chalcopyrite CuBSe2 [No. 122], ε_biax = -3% in the (001) plane by PET-MAD-S 1.6+D3(BJ) (machine-learned potential) => volume 16 A^3/atom
Pb3ZrTi2O9 [No. 123], under 6 GPa by SevenNet-0 (machine-learned potential) => volume 13 A^3/atom
K2NaGeOF5 [No. 107], ε_biax = +1.5% in the (110) plane by PBEsol => volume 14 A^3/atom
2H-niobium diselenide, +1% strain applied along the [11-20] axis by r2SCAN+D3(BJ) => volume 22 A^3/atom [experimental value: unstrained NbSe2 (P63/mmc): volume 21.44 Å³/atom (diffraction)]
HgN3 (mercurous azide) [No. 14] by rev-vdW-DF2 => volume 17 A^3/atom
Ca2LaAg2In7 [R-3m] by PBEsol => volume 24 A^3/atom
TiNb3CN3 [P3m1], -1.2% uniaxial strain along [11-20] by r2SCAN => volume 11 A^3/atom
CrFeIr2 [No. 10] by PBEsol => volume 12 A^3/atom
HfFeNi6 [P4/mmm], +1% uniaxial strain along [001] by PBEsol => volume 12 A^3/atom
Pd9NiAg2 [P4/mmm], -3% biaxial strain in the (001) plane by r2SCAN (remark: doubtful) => volume 15 A^3/atom
cubic titanium(IV) sulfide [No. 227], ε_biax = -1% in the (110) plane by LDA => volume 18 A^3/atom [experimental value: unstrained TiS2 (C2/m): volume 39.12 Å³/atom (diffraction)]
SnPt2S3Se3 [P3m1] by rVV10 => volume 22 A^3/atom
Rb2SrCaAsP [No. 6] by SevenNet-0+D3(BJ) (machine-learned potential) => volume 35 A^3/atom
Mo2ZnN [No. 194] by r2SCAN => volume 13 A^3/atom
InAl2PSb2 [Cm] by LDA => volume 27 A^3/atom
Li2Cd2PSb [No. 160] by PBEsol => volume 21 A^3/atom
TlAlPAs [Pmm2] by MACE-MPA-0 (machine-learned potential) => volume 25 A^3/atom
Cs2TlCl5 [No. 107], -1.5% strain applied along the [110] axis by LDA => volume 32 A^3/atom [experimental value: unstrained Cs2TlCl5 (Pnma): volume 32.49 Å³/atom (diffraction)]
ordered CdSe0.2Te0.8 [No. 82] by PBEsol => volume 33 A^3/atom
B2 TiRu [Pm-3m], -1.5% uniaxial strain along [111] by HSEsol => volume 14 A^3/atom [experimental value: unstrained TiRu (Pm-3m): volume 14.42 Å³/atom (diffraction)]
BaRhF6 (barium hexafluororhodate(IV)) [No. 166] by r2SCAN => volume 14 A^3/atom
FeCo2PtNi4 [No. 47] by HISS => volume 12 A^3/atom
Sc8Pt4Cu2ZnCd [No. 10], ε_biax = -1.6% in the (001) plane by SevenNet-l3i5 (machine-learned potential) => volume 18 A^3/atom
La2NiAgGe4 [No. 38] by SevenNet-0 (machine-learned potential) => volume 21 A^3/atom
Ga5Al3TeSe7 [No. 156], under 1.5 GPa by r2SCAN+D3(BJ) => volume 24 A^3/atom
WCo2 [No. 12], under 6 GPa by PET-OMat-S (machine-learned potential) => volume 12 A^3/atom
RhCuO3 [No. 12] by CHGNet 0.3.0 (machine-learned potential) => volume 11 A^3/atom
Ga5N2Sb3 [No. 160] by PBEsol => volume 21 A^3/atom
Ru5RhAl6 [No. 65] by PET-OMat-S (machine-learned potential) => volume 14 A^3/atom
ordered KBr0.5I0.5 [No. 123] by LDA => volume 36 A^3/atom
VAs (vanadium arsenide) [No. 109] by GAM => volume 14 A^3/atom
CuAg3Zn2Si2S8 [No. 1], +1% strain applied along the [010] axis by PBEsol => volume 20 A^3/atom